First-principles data

Calculations on Zr2V3Fe [No. 166] with PBEsol yield a volume per atom of 15.3 Å^3/atom.

Calculations on Pt2Te2SeS [Pm] with r²SCAN yield a volume per atom of 22.8 Å^3/atom.

With LAK, we obtain for ordered Zr0.5Ti0.5N [No. 123] (-0.8% biaxial strain in the (001) plane) a volume per atom of 11.1 Å^3/atom.

With PET-MAD-S 1.6 (machine-learned potential), we obtain for ordered In0.5Sc0.5N [No. 156] a volume per atom of 15.0 Å^3/atom.

Calculations on Hg3S2Te [No. 5] (+3.6% biaxial strain in the (100) plane) with rVV10 yield a volume per atom of 29.1 Å^3/atom.

With CHGNet 0.3.0 (machine-learned potential), we obtain for Hg2STe [R-3m] (at 3 GPa) a volume per atom of 24.3 Å^3/atom.

Calculations on Ni3Cu3Sn2 [No. 160] (at 1.5 GPa) with PBEsol yield a volume per atom of 13.0 Å^3/atom.

Calculations on Tl2CO3 [No. 12] (+3% biaxial strain in the (010) plane) with SevenNet-0 (machine-learned potential) (remark: doubtful: it relaxed to a cell whose proportions differ from the given one's by over 8%) yield a volume per atom of 19.4 Å^3/atom.

With r²SCAN, we obtain for NiMn2Zn [No. 123] a volume per atom of 13.2 Å^3/atom.

Calculations on ScNi3 [No. 221] with PET-OMat-S (machine-learned potential) yield a volume per atom of 12.7 Å^3/atom.

With PW91, we obtain for RuSi2 [No. 225] a volume per atom of 15.6 Å^3/atom.

With PET-OMAD-S (machine-learned potential), we obtain for ordered Sc2Se1.5Te1.5 [No. 5] a volume per atom of 25.3 Å^3/atom.

Calculations on ordered Ge0.625Si0.375 [No. 8] with PBEsol yield a volume per atom of 21.8 Å^3/atom.

With PBEsol, we obtain for Fe3GaN [No. 221] (remark: doubtful: a missing or small moment may come from starting with too little spin, or none) a volume per atom of 10.0 Å^3/atom.

Experiment gives CdCl2 (R-3m) a volume of 24.94 Å³/atom (diffraction). Calculations on CdCl2 [No. 166] with PBE+D3 yield a volume per atom of 25.4 Å^3/atom.

With rev-vdW-DF2, we obtain for Au2WS4 [Ima2] a volume per atom of 22.6 Å^3/atom.